Computed values

- CaN2Ti (space group #122): PBE volume per atom 14.6 Å³ per atom [observed: CaN2Ti (Pmmn): volume 13.41 Å³/atom (293 K, diffraction)]